First-principles data

1. InGaAlP3 (Imm2): PET-OMAD-S (machine-learned potential) Debye temperature Θ_D from the average sound velocity 365.1 K
2. otavite (CdCO3) (R-3c): DFT (PBEsol) Debye temperature Θ_D from the average sound velocity 393.3 K
3. NaLuS2 (C2/m): PET-OMAD-S (machine-learned potential) Debye temperature Θ_D from the average sound velocity 268.8 K
4. TaWN (P3m1): DFT (r2SCAN) Debye temperature Θ_D from the average sound velocity 310.2 K
5. AgCuAl (P3m1): DFT (PBEsol) Debye temperature Θ_D from the average sound velocity 313.1 K
6. TaMoC2 (P-6m2): DFT (PBEsol) Debye temperature Θ_D from the average sound velocity 613.9 K
7. RuAl2 (I4/mmm): PET-OMAD-S (machine-learned potential) Debye temperature Θ_D from the average sound velocity 574.5 K; vs experiment: RuAl2 (orthorhombic TiSi2 type, Fddd): Debye temperature 520 K (ceramic, from elastic constants, ultrasonic pulse echo)
8. LaAuGa (P63/mmc): DFT (PBEsol) Debye temperature Θ_D from the average sound velocity 227.9 K